Simulation summary

crystal; symmetry; system; expt.; theory; remark; formation energy [eV per atom]
CuIrNiAl; R3m; -; -; SevenNet-l3i5 (machine-learned potential); -; -0.22
Fe2Zr3Sb3P; P63/mcm, no. 193; -; -; DFT (PBE); -; -0.45
Mo3CB2; Amm2; -; -; r2SCAN meta-GGA; -; -0.07
RuTaN2; P-6, no. 174; -; -; DFT (PBE); doubtful: it includes the strain energy of another functional's geometry; -0.28
PbSiGe2; R3m; -; -; PET-OMAD-S (machine-learned potential); -; 0.23
PtTiSe4; P2/m, no. 10; -; -; DFT-LDA; doubtful: it includes the strain energy of another functional's geometry; -0.68
InScSiGeO7; C2, no. 5; ordered, space group C2, 100% unlike pairs; -; DFT (PBE); -; -2.39
Al3InP3As; Pmm2, no. 25; -; -; DFT (PBE); -; -0.49
CrPC; R-3m, no. 166; -; -; vdW-DF-cx; -; 0.43
ordered In0.5Ga0.5Se; P-6m2, no. 187; -; -; optB88-vdW; -; -0.57
La2CdP2Te; P-6m2, no. 187; -; -; optB88-vdW; -; -1.01
Bi4EuRb2Cs; Cmcm, no. 63; -; -; PBE+U; -; -0.31
GeSc2Te4; I-4m2, no. 119; -; -; DFT (PBEsol); -; -0.82
B31 NiSi; -; -; formation enthalpy = -20.5 kcal/mol (298 K, listed as formation energy); DFT-LDA; doubtful: it includes the strain energy of another functional's geometry; -0.62
CrMn2S3; C2/m; -; -; r2SCAN meta-GGA; doubtful: it includes the strain energy of another functional's geometry; -0.85
PbGeCO; P3m1, no. 156; -; -; MACE-MPA-0 (machine-learned potential); doubtful: it includes the strain energy of another functional's geometry; -0.13
In2Bi2Se3Te3; Cm, no. 8; -; -; PBE+D3(BJ); -; -0.24
Pb3Si5; Amm2, no. 38; -; -; DFT (PBEsol); -; 0.36
IrAs; P63/mmc, no. 194; -; -; r2SCAN+rVV10; doubtful: it includes the strain energy of another functional's geometry; -0.16
PdSn2; I4/mmm, no. 139; -; PdSn2 (I41/acd): formation enthalpy = -150 kJ/mol (at 300 K, by direct drop calorimetry); optB88-vdW; -; -0.23
InGaAlAs3; P3m1; -; -; PBEsol+D3; -; -0.28
AlGaIn2O6; R3, no. 146; -; -; DFT (PBE); doubtful: it includes the strain energy of another functional's geometry; -2.03
NiTa4S8; P-3m1, no. 164; -; -; DFT (PBE); doubtful: it includes the strain energy of another functional's geometry; -1.01
TlZnLuC2; P-4m2, no. 115; -; -; SevenNet-0 (machine-learned potential); -; 0.70
ordered Ca0.5Sr0.5O; P4/mmm, no. 123; -; -; MACE-MPA-0 (machine-learned potential); -; -2.93
PbGa2O4; Cc; -; -; MACE-MPA-0 (machine-learned potential); -; -1.83
SnIn3Cu2Ag2; Pmm2, no. 25; -; -; DFT (PBEsol); doubtful: it includes the strain energy of another functional's geometry; 0.01
CaHfPd10; P6/mmm; -; -; DFT (PBEsol); -; -0.28
Au2BrF; I41md; -; -; SevenNet-0+D3(BJ) (machine-learned potential); doubtful: it relaxed to a cell whose proportions differ from the given one's by over 8%; -0.36
NiIn4; I4/mmm; -; -; SevenNet-l3i5 (machine-learned potential); -; -0.03
Sn2HgCaLi4; R-3m, no. 166; -; -; DFT (PBEsol); doubtful: it includes the strain energy of another functional's geometry; -0.44
MoRe3Te8; P-6m2, no. 187; -; -; DFT-LDA; doubtful: it includes the strain energy of another functional's geometry; 0.09